Calculated properties

Formula & Functional & Volume [Å³/atom] & experiment \\
\hline
clausthalite (PbSe) & MACE-MPA-0 (a learned potential that was trained on PBE), at its own relaxed structure and not DFT's & 30.2 & volume = 28.67 Å³/atom (298 K, diffraction) \\
zircon-type YAsO$_{4}$ & rev-vdW-DF2 & 13.2 & volume = 12.40 Å³/atom (diffraction) \\